Calculated properties

- Cd2Al3CrS8 (space group R-3m): r²SCAN+rVV10 magnetization M 0.21 μB per atom
- Mg2PtSi, (10-10) film, about 7 Å thick (on the ordered crystal's own axes), with Ag for the outermost Mg: PBEsol avg. NN distance r_NN 2.516 angstrom, distance between the outermost atomic planes 5.817 angstrom, first-neighbor distance from a substitutional site to the film's host atoms 2.632 angstrom
- (311)-oriented fcc Au surface, 12.5 Å film: EAM (force field) surface energy 0.96 J/m^2 [observed: Au (fcc, Fm-3m): mean surface energy 1.4 J/m² (solid surface tension)]
- BN (space group F-43m), (110) surface, 15.3 Å film: HSE06@PBE conduction band minimum below the vacuum level 3.58 eV [observed: BN (cubic, F-43m): electron affinity -0.3 eV]
- ordered Sc0.5In0.5N, (11-20)-oriented film, about 8 Å thick ({110} on the underlying cubic axes): HSE06 computed E_gap 0.91 eV
- orthorhombic SbSBr (space group #62), neutral vacancy on the bromine sublattice, 24-atom cell, from the pure elements: PET-OMat-S+D3(BJ) (machine-learned potential) defect formation energy 2.38 eV
- (110)-oriented tetragonal Hf3C2N surface (space group #139), 9.1 Å film: r2SCAN (remark: doubtful: it includes the strain energy of another functional's geometry) surface energy 1.74 J/m^2
- (100)-oriented tetragonal ordered Sn0.5Si0.5O2 surface (space group #113), 4.4 Å film: LDA surface energy 0.91 J/m^2
- monoclinic ordered Al0.3In0.5Ga0.2As (space group #6): r2SCAN mean bond length at the In site for 4-fold coordination 2.619 angstrom, mean bond length at the Al site for 4-fold coordination 2.469 angstrom
- rutile-type ZrO2, substitutional germanium on the zirconium site, 1 in 8: PBEsol substitution energy 5.88 eV
- (11-20)-oriented hexagonal ordered Ta0.5Nb0.5P surface (space group #187), 10.0 Å film: r2SCAN electronic DOS in a window of about ±0.2 eV centered on the Fermi energy 0.433 states/eV per atom
- Ti2TaNbC4 (space group Cm): LDA electronic DOS in a window of about ±0.4 eV centered on the Fermi energy 0.308 states/eV per atom
- orthorhombic barium silicide (BaSi2) (space group #62): PBEsol lattice parameter a 8.873 angstrom, lattice parameter b 6.652 angstrom, c-axis lattice parameter 11.40 angstrom [observed: a = 8.92, b = 6.75, c = 11.57 Å (diffraction, on the paper's own axes)]
- 1T-Nb2CS2 (space group P-3m1), sheet, 1 layer: PBE+D3(BJ) (remark: doubtful: the k-mesh, or the interpolation on it, may be too coarse) electronic DOS in a window of about ±0.2 eV centered on the Fermi energy 0.244 states/eV per atom
- (110)-oriented zincblende InSb surface (space group #216), 14.1 Å film: PBE conduction band minimum below the vacuum level 4.11 eV [observed: electron affinity 4.59 eV (single crystal, (110) face, photoelectric threshold minus gap)]
- InScO3 (space group R3c): PBEsol lattice parameter a 5.402 angstrom, c-axis lattice parameter 14.42 angstrom, calculated density 5.682 g/cm3, avg. NN distance r_NN 2.071 angstrom, minimum atomic pair distance r_min 2.057 angstrom